When a neutral In vacancy (7-fold site) in Pt3In7 [Im-3m] (40-atom cell) is calculated with PBEsol, the electronic density of states near the Fermi level (within about 0.4 eV) is 0.316 states/eV per atom.
We ran PET-OMat-S (machine-learned potential) on Co3AlFe2 [P-3m1, no. 164] and found that its Hill-averaged shear modulus G_H is 93.96 GPa, its isotropic Young's modulus in the Voigt–Reuss–Hill (VRH) scheme is 241.4 GPa, its maximum zone-centre phonon frequency ω_max of the modelled cell is 349.0 cm-1, its E_mix (ref. CoAl and CoFe, both Pm-3m) is -8.048 meV per atom, its Poisson's ratio (Hill) is 0.284 and its longitudinal wave velocity of the polycrystalline aggregate is 6.431 km s⁻¹.
We ran LDA on Ge on the Sn site (GeSn) in tin(II) fluoride (SnF2) [P41212, no. 92] (on 1 of 8 sublattice sites) (remark: doubtful: it includes the strain energy of another functional's geometry) and found that its ΔE_sub is 0.59 eV.
When HfTi2Nb2C2N3 [Imm2, no. 44] is calculated with r²SCAN, the formation energy from the elements is -1.37 eV per atom.
Experimentally, Ba2BiTaO6 (R-3) has a band gap of 3.2 eV (film, 40 nm, optical absorption). We ran HSE06 on Ba2BiTaO6 [R-3] and found that its theoretical largest gap near E_F is 3.618 eV and its theoretical ε(lowest unoccupied) − ε(highest occupied) is 3.618 eV.
We ran HSE06@PBE on PbAl2SnO6 [R3, no. 146] and found that its theoretical largest gap near E_F is 2.421 eV and its theoretical ε(lowest unoccupied) − ε(highest occupied) is 2.421 eV.
When a (100) film of KAlF4 (about 7 Å thick (on the ordered crystal's own axes), with Br for the outermost F) is calculated with r²SCAN, the theoretical E_g^dir is 5.137 eV.
When a 2D form of InGaSSe [R3m, no. 160] (3 monolayers) is calculated with PET-MAD-S 1.6+D3(BJ) (machine-learned potential), the cleaving energy is 0.28 J/m².
When ZrTiV2Si8 [C222, no. 21] is calculated with PET-OMAD-S (machine-learned potential), the Hill-averaged shear modulus G_H is 107.7 GPa, the isotropic Young's modulus in the Voigt–Reuss–Hill (VRH) scheme is 260.0 GPa, the maximum zone-centre phonon frequency ω_max of the modelled cell is 451.6 cm-1, the E_mix (ref. TiVSi4 and ZrVSi4, both F222) is 2.406 meV per atom, the Poisson's ratio (Hill) is 0.207 and the longitudinal wave velocity of the polycrystalline aggregate is 7.893 km s⁻¹.
When the (110) surface of rutile GeO2 [P42/mnm] (12.5 Å film) is calculated with r²SCAN, the ionization potential is 8.27 eV.
We ran PBE on the (110) surface plane of AuInSn2 [P4/mmm, no. 123] (thickness t = 4.8 Å) (remark: doubtful: it includes the strain energy of another functional's geometry) and found that its surface energy is 0.31 J/m².
When CdZn3SeSTe2 [Cm, no. 8] is calculated with PBE (remark: doubtful), the mean electronic dielectric constant ε_∞ is 8.185.